Simulation summary

Compound	Symmetry	System	Theory	Volume [Å³/atom]	observed
Ti4GeN2	Cmcm	-1.5% uniaxial deformation along [100]	r2SCAN	12	-
MgNi2	Fd-3m	-	LDA	12	MgNi2 (P63/mmc): volume = 13.29 Å³/atom (diffraction)
NaAu3ZrTe4	P-42m	-3.6% biaxial strain in the (100) plane	HSE06	30	-
Ni2Ge	P-62m	(0001) in-plane biaxial strain of +2%	PBEsol	12	-